Computed values

Experiment gives CaB6 (Pm-3m) a work function of 2.86 eV (Richardson constant 2.6 A/cm2K2). PBE gives CaB₆ (110) (Pm3̄m, no. 221) (5.9 Å thin film) (remark: doubtful) a vacuum work function of 5.1 eV.
optB88-vdW gives η-AuSn₄ (001) (Ccce, no. 68) (9.8 Å thin film) a vacuum work function of 4.4 eV.
PBEsol gives NaAu₂CdGe₂ (100) (Imm2, no. 44) (8.6 Å thin film) a vacuum work function of 3.8 eV.
PBE predicts that HfTiSi₂ (010) (P2₁/m, no. 11) (3.7 Å thin film) has a vacuum work function of 4.2 eV.
r2SCAN gives Ni₃In₂Sb₂ (010) (Cm, no. 8) (10.2 Å thin film) a vacuum work function of 4.5 eV.
PBEsol predicts that the (010) surface of ZrTiN2 (Pmmn) (8.8 Å film) has a vacuum work function of 2.5 eV.
PBE+D3 predicts that LiAuCuIn (110) (F4̄3m, no. 216) (8.8 Å thin film) has a vacuum work function of 3.7 eV.
PBE gives HfNbC₂ (112̄0) (R3̄m, no. 166) (6.4 Å thin film) a vacuum work function of 3.6 eV.
PBEsol+D3(BJ) gives a sheet of Ga2AsI (Cm) (2 layers) (remark: doubtful) a vacuum work function of 4.4 eV.
r2SCAN predicts that CoCuGe₂ (100) (Pmn2₁, no. 31) (8.7 Å thin film) has a vacuum work function of 4.6 eV.
Measurements on PtSn4 (orthorhombic PtSn4, Ccce) find a work function of 4.7 eV (film, (010) face, photoemission secondary electron cut-off). WC predicts that PtSn₄ (001) (Ccce, no. 68) (6.5 Å thin film) has a vacuum work function of 4.1 eV.
PBE predicts that HfTiGeSi₃ (100) (C2, no. 5) (4.3 Å thin film) has a vacuum work function of 4.2 eV.
PBEsol gives the (101) surface of Hf2Ga (I4/mcm) (4.2 Å film) a vacuum work function of 4.0 eV.
PBE+D3(BJ) gives a substitutional N dopant (NC) in a sheet of C (1-in-32 replacement) a vacuum work function of 3.2 eV.
PBEsol gives TaSiC₂ (101̄0) (P6₃mc, no. 186) (13.9 Å thin film) a vacuum work function of 4.8 eV.
PBE gives the (110) surface of B2 CoAl (Pm-3m) (8.0 Å film) a vacuum work function of 4.8 eV.
PBEsol predicts that the (100) surface of W5Mo2 (Fmmm) (6.3 Å film) (remark: doubtful: the cells may differ in a second way, such as a distortion that only some of them made, so their differences needn't come from the stated change) has a vacuum work function of 4.3 eV.
PBEsol predicts that TaMoC₂ (112̄0) (P6̄m2, no. 187) (5.9 Å thin film) has a vacuum work function of 4.2 eV.
PBEsol predicts that Cd substituting for In in a sheet of InTe (1 in 18) (remark: doubtful) has a vacuum work function of 5.2 eV.
PBE predicts that a thin film exposing the (001) face of Ag (~12 Å thick) has a vacuum work function of 4.2 eV.
PBE predicts that NiPt (101̄0) (R3̄m, no. 166) (4.7 Å thin film) has a vacuum work function of 5.2 eV.
PBEsol gives Nb₃Ga₂ (100) (P4/mbm, no. 127) (3.5 Å thin film) a vacuum work function of 4.3 eV.
r2SCAN gives a thin film exposing the (001) face of Ti₂Ag (t ≈ 12 Å, outermost Ti atoms replaced with Hf) a vacuum work function of 4.1 eV.
r2SCAN gives Sn₃Ge₂ (100) (P4/mbm, no. 127) (4.0 Å thin film) a vacuum work function of 4.6 eV.